Calculated properties

With DFT (r2SCAN), we obtain for Y₃AlO₆ (yttrium aluminum oxide) [R3, no. 146] (at 12 GPa) a theoretical energy gap of 5.28 eV.
With SCAN, we obtain for FeSi-type RuGe a theoretical energy gap of 0.24 eV. Measurements on it find a band gap of 0.15 eV (B20 cubic, ceramic, electrical resistivity).